Simulation summary

r2SCAN run on B8CrRu in Fdd2 finished: calculated bandgap energy = 0.0 eV
HSE06 run on AsCdSb in Pna21 finished: calculated bandgap energy = 1.2 eV
HSE06 run on HfS3Sn in R-3 finished: calculated bandgap energy = 1.3 eV
r2SCAN run on LiAlH4 in Cmmm finished: calculated bandgap energy = 3.1 eV
HSE06 run on Th3P4-type Sb4Th3 finished: calculated bandgap energy = 0.3 eV
r2SCAN run on β-Ba2O4Ti finished: calculated bandgap energy = 4.8 eV
HSE06 run on BO3PSr3 in P63/mmc finished: calculated bandgap energy = 2.9 eV
HSE06 run on GePb2SnTe4 in Cm finished: calculated bandgap energy = 0.8 eV
HSE06 run on π-SnSe in P213 finished: calculated bandgap energy = 1.6 eV; vs expt.: SnSe (cubic pi-SnS type, 64 atoms per cell, P213): band gap 1.28 eV (nanostructure, UV-vis-NIR absorption)
r2SCAN+rVV10 run on Cd2Cs2Te3 in P212121 finished: calculated bandgap energy = 1.2 eV
DD-r2SCANH with spin-orbit coupling run on Na2O7W2 in Pnma finished: calculated bandgap energy = 4.3 eV
HSE06 run on RbTlS2 in R-3m finished: calculated bandgap energy = 1.6 eV